| crystal | space group | system | theory | remark | result | observed |
|---|---|---|---|---|---|---|
| CSiO4 | I4_1md | phosphorus substituting for oxygen (1-fold site), site fraction 1/16 | GGA-PBEsol | - | theoretical largest gap near EF 1.517 eV; theoretical E_gap (HOMO-LUMO) 0.097 eV | - |
| B3N2P | Cm | - | HSE06@PBE | - | theoretical largest gap near EF 1.940 eV; theoretical E_gap (HOMO-LUMO) 1.940 eV | - |
| HfGeSi4N8 | I-4 | - | HSE06@PBE | - | theoretical largest gap near EF 3.894 eV; theoretical E_gap (HOMO-LUMO) 3.894 eV | - |
| rutile-type ZrO2 | - | - | PBE0 | - | theoretical largest gap near EF 5.972 eV; theoretical E_gap (HOMO-LUMO) 5.972 eV | ZrO2 (phase not stated): band gap = 5.8 eV (indirect) |
| Al3GaN4 | P3m1 | Si substituting for Ga (site 1 of 2), 25% Si | HSE | - | theoretical largest gap near EF 2.390 eV; theoretical E_gap (HOMO-LUMO) 0.000 eV | Al3GaN4 (alloy, P63mc): band gap = 5.2 eV (film, doped, 295 K, photoluminescence) |
| Al4Te2SeS | P3m1 | tin substituting for aluminum (site 2 of 4), site fraction 1/16 | HSE06+D3(BJ) | doubtful: the moment doesn't fit the electron count, so bands are partly filled on this k-mesh | theoretical largest gap near EF 1.182 eV; theoretical E_gap (HOMO-LUMO) 0.000 eV; cell spin magnetic moment 0.500 Bohr magnetons; largest local magnetic moment (spin contribution) 0.016 Bohr magnetons | - |
| In2Sc2YN5 | R3m | titanium substituting for yttrium, site fraction 1/4 | r²SCAN+D3(BJ) | - | theoretical largest gap near EF 1.258 eV; theoretical E_gap (HOMO-LUMO) 0.000 eV | - |
| TiSiC2 | R3m | P substituting for C (next to 1 Si and 3 Ti), 1 in 14 | HSEsol | - | theoretical largest gap near EF 1.455 eV; theoretical E_gap (HOMO-LUMO) 0.000 eV | - |
| Mo2W2Te5SSe2 | Cm | - | PBEsol0 | - | theoretical largest gap near EF 1.827 eV; theoretical E_gap (HOMO-LUMO) 1.827 eV | - |
| ZnCd2MgO4 | P3m1 | - | GGA-PBE | - | theoretical largest gap near EF 0.387 eV; theoretical E_gap (HOMO-LUMO) 0.387 eV | - |
| GeSiO4 | P2_1/c | neutral oxygen vacancy (next to 1 Ge and 2 Si), supercell of 36 atoms | GGA-PBE | - | theoretical largest gap near EF 2.517 eV; theoretical E_gap (HOMO-LUMO) 2.517 eV | - |
| WO3 | P4/nmm | Ta substituting for W, under -1% of biaxial strain in the (001) plane, 1 in 8 | GGA-PBE | - | theoretical largest gap near EF 0.936 eV; theoretical E_gap (HOMO-LUMO) 0.000 eV | undoped WO3 (phase not stated): band gap = 2.7 eV (indirect, approximate) |